Computed values

formula & symmetry & case & functional & remark & result & observed \\
\hline
orthorhombic ordered Co₂Hf₀.₅Zr₀.₅Si₂ & Cmmm & biaxially strained by +3% in the (001) plane & PBE & - & average DOS within approximately ±0.2 eV of the Fermi level 0.521 states/eV per atom & - \\
LuH3O3 & P63 & -3% biaxial strain in the (11-20) plane & PBE & - & conduction-band effective mass 0.47 m_0 & - \\
Ag6AsPO8 & P23 & - & PBE+D3 & doubtful & average DOS within approximately ±0.4 eV of the Fermi level 0.070 states/eV per atom & - \\
NiClI & - & sheet, +1% biaxial strain in its plane & PBE+U & - & theoretical band gap 1.56 eV & - \\
monoclinic ordered Mg₀.₅Zn₀.₅Te & Cm & - & MACE-MPA-0 (machine-learned potential) & - & average volume per atom 32.3 Å^3/atom & - \\
tetragonal Sn₂AlAgO₆ & P4/mmm & - & PBE & doubtful & average DOS within approximately ±0.2 eV of the Fermi level 0.136 states/eV per atom & - \\
tetragonal ordered In₀.₅Ga₀.₅N & P4̄m2 & - & HSE06@PBE & - & theoretical band gap 1.35 eV & In0.5Ga0.5N (alloy, wurtzite, P63mc): band gap = 1.75 eV (film, 295 K, optical absorption) \\
cubic Sn₃ScGe₄ & Pm3̄m & - & PBE & without LO-TO splitting & highest-frequency Γ mode without LO–TO splitting 201 cm-1 & - \\
orthorhombic ordered Ta₀.₅Nb₀.₅N & Pmm2 & - & MACE-MPA-0 (machine-learned potential) & - & isotropic shear modulus μ (Hill approximation) 174.5 GPa; Young's modulus E in the Hill approximation 458.5 GPa; ν (Hill average) 0.314; longitudinal sound speed in the polycrystalline material 7.477 km s⁻¹; polycrystalline shear wave velocity 3.897 km s⁻¹; elastic-constant Debye temperature T_D 585.4 K & - \\
fcc calcium & - & - & r²SCAN+D4 & - & theoretical band gap 0.00 eV & band gap = 0 eV (a metal, no gap) \\
monoclinic VTiSiGe & Pm & (010) plane strained biaxially by +1.6%, remaining dimensions unchanged & LDA & - & average DOS within approximately ±0.2 eV of the Fermi level 0.674 states/eV per atom; average v_F 3.273 10⁵ m/s & - \\
orthorhombic nickel monosilicide & Pmmn & under uniaxial strain of -1.2% in the [010] direction & PBEsol & - & average volume per atom 11.3 Å^3/atom & unstrained NiSi (Pnma): volume = 12.10 Å³/atom (diffraction) \\
BaSrHf2O6 & Imm2 & at 20 GPa & GLLB-SC & doubtful & hole effective mass (harmonic mean over directions) 0.940 m_0 & - \\
orthorhombic ordered Ge₀.₂₅Si₀.₇₅C & Amm2 & - & PET-MAD-S 1.6 (machine-learned potential) & - & average volume per atom 10.7 Å^3/atom & - \\
trigonal Cu₂AgSb & P3m1 & under uniaxial strain of -1.5% in the [112̄0] direction & PBE & - & average DOS within approximately ±0.4 eV of the Fermi level 0.373 states/eV per atom; E_strain 0.520 meV atom⁻¹; uniaxial tensile stress (negative in compression) -0.579 GPa & - \\
trigonal Ge₂Sn₅C₅ & P3m1 & at p = 1 GPa & r2SCAN & - & a-axis length 3.248 Å; length of lattice vector c 23.03 Å; volumetric mass density 6.307 g cm⁻³; mean distance to the closest neighbouring atom 2.097 Å; average first-shell bond length around the Sn site 2.213 Å & - \\